The point defect B_Si in HfSiO4 (I-4m2) (+1% biaxial strain in the (001) plane (indexed on the ordered cell), 1 in 4) was studied in PBE, where its unit-cell edge length a equals 5.888 angstrom, its c equals 7.932 angstrom, its ⟨dNN⟩ (dopant site, 4-fold coordination) equals 1.467 angstrom and its volumetric strain based on volume per atom equals -3.744 %.

the Al4WTi (010) surface (Amm2) (slab thickness = 9.6 Å) was studied in PBE, where its E_surf equals 1.71 J/m^2.

Experiment gives GeS (Pnma) a band gap of 1.6 eV (nanostructure, 60 layers, absorption edge). A two-dimensional (2D) nanosheet of orthorhombic GeS (Pnma) (3-layer stack) was studied in HSE06@PBE, where its computed E_gap equals 1.96 eV.

The (10-10) surface of YF3 (P-3m1) (6.8 Å film) was studied in PBEsol, where its CBM depth below vacuum equals 1.77 eV.

Within PBE, the Al3Ag (010) surface (C2/m) (slab thickness = 8.9 Å) is found to have an average nearest-neighbor distance of 2.745 angstrom, a film thickness t from the outermost nuclear positions of 7.141 angstrom and a shortest interatomic distance d_min of 2.712 angstrom.

Within HSE06, the neutral point defect V_Ga (site 2 of 3) in Ga3InS4 (P3m1) (32-atom supercell) is found to have a computed width of the largest electronic gap close to EF of 1.242 eV, a computed energy gap between occupied and unoccupied states of 0.000 eV, a total spin moment ms of the cell of 0.977 μ_B and a max. atomic spin moment ms of 0.097 μ_B.

Within r2SCAN, KNa2SbS4 (I-42m) is found to have an average volume per atom of 25.1 Å³ per atom.

Ga3AuZrHf (R3m) was studied in PBE, where its unit-cell edge length a equals 5.327 angstrom and its c equals 13.02 angstrom.

Within PBE+D3(BJ), a neutral Ga vacancy (site 4 of 4) in Ga4SeS3 (Pm) (32-atom cell, from the pure elements) (remark: doubtful: it includes the strain energy of another functional's geometry) is found to have a defect formation energy of 2.90 eV.

The neutral point defect V_W (site 3 of 3) in WHfN2 (P3) (36-atom supercell) was studied in PBE, where its average outward displacement of the defect's nearest neighbors equals 0.109 angstrom and its maximum host-atom displacement equals 0.152 angstrom.

The (010) surface of WCrGe2Si2 (Amm2) (4.6 Å film) was studied in r2SCAN (remark: doubtful), where its average DOS within approximately ±0.2 eV of the Fermi level equals 0.665 states/eV per atom.

Within MACE-MPA-0 (machine-learned potential), Ga substituting for Si (site 2 of 2) in 4H-SiC (P63mc) (1 in 16) is found to have an energy of substitution of 1.60 eV.

The point defect Al_Zn in ZnCdMgO3 (Cm) (1 out of 6) was studied in LDA, where its computed width of the largest electronic gap close to EF equals 0.709 eV and its computed energy gap between occupied and unoccupied states equals 0.000 eV.

The point defect Cd_Al (site 2 of 2) in Al2GaScN4 (Pm) (1 out of 8) was studied in PBE (remark: doubtful: the moment doesn't fit the electron count, so bands are partly filled on this k-mesh), where its total spin moment ms of the cell equals 0.828 μ_B and its max. atomic spin moment ms equals 0.076 μ_B.

The point defect Ag_Cd in MgCdSSe (P3m1) (1 out of 9) was studied in PBE, where its unit-cell edge length a equals 4.220 angstrom, its c equals 6.829 angstrom, its ⟨dNN⟩ (dopant site, 4-fold coordination) equals 2.578 angstrom and its volumetric strain based on volume per atom equals -0.399 %.

As measured, SnSrO3 (Pnma) has a band gap of 4.1 eV. Within MS2, tetragonal SnSrO3 is found to have a computed E_gap of 1.88 eV.

Within LDA, a film, in (111) orientation, of Ni (~14 Å thick) is found to have an average DOS within approximately ±0.2 eV of the Fermi level of 1.742 states/eV per atom, a spin polarisation of the electronic states near the Fermi level of -78.44 % and a max. atomic spin moment ms of 0.606 μ_B.

Within PBEsol, the BiCuOTe (100) surface (P4/nmm) (slab thickness = 8.0 Å) is found to have a CBM depth below vacuum of 3.73 eV.

CoB (Pnma) was studied in PBE (remark: doubtful: it includes the strain energy of another functional's geometry), where its formation energy equals -0.38 eV atom⁻¹.

Within PBE+D3(BJ), a two-dimensional (2D) nanosheet of Ga2TeSe (R3m) (3-layer stack) (remark: doubtful) is found to have a CBM depth below vacuum of 3.86 eV.

Within LDA, the MoHfCN (11-20) surface (P3m1) (slab thickness = 8.9 Å) (remark: doubtful: it includes the strain energy of another functional's geometry) is found to have an E_surf of 3.24 J/m^2.

The neutral point defect V_Ca (11-fold site) in Ca3SiO (Imma) (30-atom supercell) was studied in PBEsol, where its average outward displacement of the defect's nearest neighbors equals 0.087 angstrom and its maximum host-atom displacement equals 0.387 angstrom.

Experiment gives undoped Mg3Sb2 (P-3m1) a band gap of 0.82 eV (0 K). Ge substituting for Sb in Mg3Sb2 (P-3m1) (1 in 12) was studied in TPSS, where its computed width of the largest electronic gap close to EF equals 0.255 eV and its computed energy gap between occupied and unoccupied states equals 0.000 eV.

The neutral point defect V_Te in hexagonal MoTe2 (supercell of 24 atoms, under molybdenum-rich conditions) was studied in PET-OMAD-S (machine-learned potential) (remark: doubtful: it includes the strain energy of another functional's geometry), where its defect formation energy equals 2.53 eV.

Within PBE0@PBE, the ZnCdTe2 (11-20) surface (P3m1) (slab thickness = 6.6 Å) is found to have an ionization potential (IP) of 6.32 eV.

Within optB86b-vdW, a film, in (001) orientation, of CuAg (around 9 angstroms thick, outermost silver swapped out for nickel) is found to have a spin polarisation of the electronic states near the Fermi level of -19.43 % and a max. atomic spin moment ms of 0.110 μ_B.

Within MACE-MPA-0 (machine-learned potential), the GaInN2 (11-20) surface (P3m1) (slab thickness = 6.7 Å) is found to have an E_surf of 1.19 J/m^2.

Experimentally, Bi2Se2Te (alloy, R-3m) has a band gap of 0.25 eV (ARPES at 10-80 K). Within LDA (VWN), skippenite (Bi2Se2Te) (R-3m) is found to have a computed minimum direct band gap of 0.424 eV.

BAlSb2 (R3m) was studied in PBE, where its average DOS within approximately ±0.4 eV of the Fermi level equals 0.075 states/eV per atom.

A sheet of W4Se7S (R3m) (2 layers) was studied in r2SCAN+D3(BJ) (remark: doubtful), where its ionization potential (IP) equals 5.07 eV.

the SnSi2 (11-20) surface (P3m1) (8.2 Å thick hydrogen-passivated film) was studied in PBEsol, where its computed E_gap equals 1.11 eV.

The (100) surface of IrPt (C2/m) (4.5 Å film) was studied in rev-vdW-DF2, where its average DOS within approximately ±0.2 eV of the Fermi level equals 1.676 states/eV per atom.